Crystal  Symmetry  Case  Method  Remark  Result  lab value
In3GaSe3S  -  sheet, both in-plane lattice constants changed by +0.75%  r2SCAN  doubtful  valence band maximum below the vacuum level 6.19 eV  -
CsLi2CuS2  P-6m2, #187  -  PBE  -  calculated band gap 0.00 eV  -
matlockite (PbFCl)  -  -  PBEsol  -  cell parameter a 4.066 Å; c lattice constant 7.185 Å; calculated density 7.317 g/cm3; ⟨d_NN⟩ 2.701 Å; min. Pb–1NN distance 2.522 Å; distance from lead to the furthest atom in its first coordination sphere 2.522 Å  a = 4.106, c = 7.23 Å (matlockite), density = 7.12 g/cm³ (matlockite, specific gravity)
ZnIn  Pm-3m, #221  -  PBEsol  -  volume 20.3 Å^3/atom  -
ScCuOTe  Pmm2, #25  (001) in-plane biaxial strain of +1%  r2SCAN  -  calculated band gap 0.00 eV  -
InSbSTe2  -  sheet, keeping the BiSbSTe2 lattice  LDA  doubtful  electron affinity (EA) 5.47 eV  -
In5P2As2Sb  Imm2, #44  -  PET-MAD-S 1.6 (machine-learned potential)  -  wavenumber of the lowest-lying optical phonon at the Brillouin zone centre (negative if imaginary) 39.67 cm⁻¹  -
Zn3PSb  Pmm2, #25  -  PBEsol  -  formation energy per atom 0.01 eV/atom  -
RbH8InN4  P4/n  +1.5% biaxial strain in the (001) plane, other dimensions held  PBEsol  -  calculated band gap 2.40 eV  -
W3Ag  P2/m, #10  -  PBE  -  calculated density 16.65 g/cm3; ⟨d_NN⟩ 2.700 Å; cell parameter a 2.700 Å; lattice constant b 4.551 Å; c lattice constant 5.446 Å; cell angle beta (conventional cell) 100.6 degrees  -
Ni3Cu3Sn2  Amm2, #38  (001) in-plane biaxial strain of -4.5%  PBE  -  distance from tin to the furthest atom in its first coordination sphere 2.868 Å; (001) out-of-plane strain 6.559 %  -
V3Se4  C2/m  -  PBEsol  -  average DOS within approximately ±0.2 eV of the Fermi level 0.541 states/eV per atom; spin polarization near E_F 11.23 %; maximum site-projected spin moment 1.600 μ_B  -
Gd2AgGa2Al5  P4mm  -  PBE+U  -  maximum site-projected spin moment 6.940 μ_B  -
rock-salt TaC  Fm-3m  -  RPBE  -  volume 11.3 Å^3/atom  volume = 11.04 Å³/atom (diffraction)
magnesium aluminum oxide  R3m, #160  -  PBEsol  -  Hill shear modulus 104.2 GPa; VRH Young's modulus 264.7 GPa; energy difference ΔE with respect to the Imma phase 3.31 meV/atom  MgAl2O4 (cubic, Fd-3m): shear modulus = 107 GPa (293 K, polycrystal average from single-crystal data); MgAl2O4 (spinel, Fd-3m): Young's modulus = 238 GPa (ceramic, 298 K)
Na4Fe4PAs3  Pmm2  -  PBEsol  -  formation energy per atom -0.36 eV/atom  -
SnAsGe2  Pmm2, #25  -  PBE  doubtful: it includes the strain energy of another functional's geometry  formation energy per atom 0.22 eV/atom  -
Rh2O3(III)-type indium(III) oxide  -  +0.75% shear deformation between [100] and [001]  PBE0  -  calculated band gap 3.35 eV  unstrained In2O3 (cubic, Ia-3): band gap = 2.8 eV
ZrPtSe4  P-3m1, #164  -  LDA  -  formation energy per atom -0.89 eV/atom  -
zinc tungstate  C2/c, #15  -  rVV10  -  calculated density 6.994 g/cm3; ⟨d_NN⟩ 1.867 Å; cell parameter a 6.541 Å; c lattice constant 4.827 Å; cell angle beta (conventional cell) 132.1 degrees; shortest W–X distance (X any atom) 1.798 Å  ZnWO4 (P2/c): density = 7.87 g/cm³
NaRb3H4  Pmmm  +0.5% uniaxial strain along [010]  LDA  -  orientationally averaged effective hole mass (harmonic average) 0.626 m_0  -
NaVS2  C2/m, #12  -  PBEsol  -  net magnetization 0.00 μB/atom  -
ReSSe  P63mc, #186  -  PBE+D3(BJ)  -  wavenumber of the lowest-lying optical phonon at the Brillouin zone centre (negative if imaginary) 24.84 cm⁻¹  -
SiGe  P3m1, #156  -0.5% strain applied along the [1-100] axis  PET-OMAD-S (machine-learned potential)  without LO-TO splitting  highest optical phonon frequency at Γ 460 cm⁻¹  Si0.5Ge0.5 (diamond-type random alloy, Fd-3m): highest zone-centre phonon = 490 cm⁻¹ (film, 300 K, Raman scattering)